First-principles data

compound, space group, system, functional, volume per atom [Å³ per atom], measured
Mg1 N2 Ti1, R3̄m, "biaxial ε_∥ = +1%, (0001) plane", HSE06 hybrid DFT, 9.8, -
Ca5Pd, P-62m, -, r2SCAN meta-GGA, 33.6, -
Au2 Cd1 Si1 Te4, I4̄2m, -, r²SCANh, 30.5, -
Al1 La2 Si2, Immm, -, r2SCAN meta-GGA, 23.6, -
Ba1 P2 Ta2, I4/mmm, -, AM05, 21.3, -
GeSi4, R-3m, -, AM05, 20.6, -
stannite Cu2HgGeS4, I-42m, -, DFT-LDA, 18.9, volume = 19.84 Å³/atom (diffraction)
ordered Mg₀.₄Zn₀.₆Te, I4̄m2, uniaxially strained by +1.5% along [110], r2SCAN meta-GGA, 30.7, -
Al1 Cl4 Cu1, I4̄, -, Hartree-Fock, 35.2, "Al1 Cl4 Cu1 (Pna21): volume = 25.06 Å³/atom (293 K, diffraction)"
K2 Mg2 O7 Si2, P3̄1m, -, GGA-PBEsol, 11.4, -
Cu3 Sn1, Pm3̄m, -, PET-OMat-S (machine-learned potential), 14.5, "Cu3 Sn1 (Cmcm): volume = 14.28 Å³/atom (293 K, diffraction)"
O1 Sc3 Zn1, Pm3̄m, -, HSE06 hybrid DFT, 16.5, -